Simulation summary

Cr8Co (I4/mmm, No. 139), ε_biax = +4.5% in the (001) plane
functional: r2SCAN
remark: doubtful
unit-cell edge length a: 8.848 angstrom
cell length c: 2.780 angstrom
ρ: 7.246 g cm⁻³
average nearest-neighbour interatomic distance: 2.492 angstrom
distance from chromium to the closest atom in its first coordination shell: 2.491 angstrom
distance from Cr to its farthest first-shell neighbor: 2.536 angstrom

BaPbRhGe2 (I4mm, No. 107)
functional: optB88-vdW
V/N: 24.8 A^3/atom

CsMnVF6 (P312, No. 149)
functional: PBEsol
V/N: 18.5 A^3/atom

Ti3VCo4 (P4/mmm)
functional: EV93
density of states within about 0.2 eV of the Fermi energy: 0.777 states/eV per atom
electron spin polarization in an energy window around EF: 67.11 %
maximum atom-resolved spin moment: 1.209 Bohr magnetons

PbZrSi2O7 (C2, No. 5), in the unit cell of CaZrSi2O7
functional: MS2
remark: doubtful
hole effective mass mh* harmonically averaged over directions: 1.875 m_0

GeCl3 (R-3), at 4 GPa
functional: evGW0@r2SCAN
remark: doubtful: the result may owe much to the strain of another method's geometry
reflectance R at λ = 589 nm: 8.133 %
index of refraction n for 589 nm light: 1.798
index of refraction n for 193 nm light: 2.149
imaginary refractive index (193 nm): 0.000

C6H3F3 (C2/c), at 3 GPa
functional: HSE06+D3(BJ)
V/N: 9.3 A^3/atom
experiment: C6H3F3 (C2/c) at ambient pressure: volume = 11.65 Å³/atom (233 K, diffraction)

T′-La2CuO4 (I4/mmm)
functional: r2SCAN
V/N: 14.3 A^3/atom
experiment: La2CuO4 (Cmce): volume = 13.58 Å³/atom (diffraction)

WRu8 (I4/mmm)
functional: mTASK
density of states within about 0.2 eV of the Fermi energy: 0.978 states/eV per atom

RuZrNbN2 (R3m, No. 160), -1% [0001] uniaxial strain
functional: optB86b-vdW
density of states within about 0.2 eV of the Fermi energy: 0.581 states/eV per atom

Y3RuSn3Ge2 (P-62m), -0.75% uniaxial strain along [1-100]
functional: HSE06
density of states within about 0.2 eV of the Fermi energy: 0.413 states/eV per atom
energy difference ΔE with respect to the unstrained lattice: -0.840 meV per atom
uniaxial stress σ (positive in tension): 0.906 GPa

CuCo2Al3 (I4/mmm, No. 139)
functional: HSE06
remark: without LO-TO splitting
highest optical phonon frequency at Γ: 385 cm^-1

MnIrCoAl (P4/nmm, No. 129), +2.4% strain along the [001] axis, no transverse cell relaxation
functional: rVV10
energy difference ΔE with respect to the unstrained lattice: 5.924 meV per atom
uniaxial stress σ (positive in tension): 5.921 GPa

PdS2Br6 (P-1)
functional: rVV10
lowest optical-branch frequency at the BZ center (negative for an imaginary mode): 47.10 cm^-1

La2Ag3Pd (Pmm2)
functional: r2SCAN
density of states within about 0.2 eV of the Fermi energy: 0.724 states/eV per atom

As2STe2 (R-3m), on the lattice of Sc2STe2
functional: HSE06
calculated bandgap: 0.95 eV

Cs2PbHfSe4 (P2/m, No. 10)
functional: PET-OMat-S (machine-learned potential)
Voigt–Reuss–Hill shear modulus: 19.35 GPa
Young's modulus (Voigt–Reuss–Hill average): 48.42 GPa
ν_VRH: 0.251
vL (polycrystal): 3.096 km s⁻¹
vt (polycrystal): 1.785 km s⁻¹
θD from the mean sound velocity: 183.8 K

Ti5Ir4Al (P4/mmm, No. 123)
functional: r2SCAN-L
E_form: -0.74 eV atom⁻¹

C3H5N3O8 (Cmc21), at 4 GPa
functional: MACE-MPA-0+D3(BJ) (machine-learned potential)
lowest optical-branch frequency at the BZ center (negative for an imaginary mode): -44.87 cm^-1

GaAl2N2As (P3m1, No. 156)
functional: r2SCAN
V/N: 13.9 A^3/atom

TiMnCo4 (F-43m, No. 216), ε_biax = +3% in the (001) plane
functional: PBEsol
energy difference ΔE with respect to the unstrained lattice: 16.57 meV per atom
direction-averaged in-plane stress σip (positive for tension): 7.271 GPa

BaAl2SnO6 (P4/mmm, No. 123)
functional: mBEEF
remark: doubtful: the average over energy may be far from the value at the Fermi level itself, and can even change the other way
density of states within about 0.2 eV of the Fermi energy: 0.127 states/eV per atom

MnFe3Co (I4mm, No. 107)
functional: r2SCAN
remark: doubtful
E_form: -0.04 eV atom⁻¹

Ti2Ir2Co2ZnAl (P-4m2, No. 115)
functional: HSE06
remark: doubtful: it includes the strain energy of another functional's geometry
E_form: -0.87 eV atom⁻¹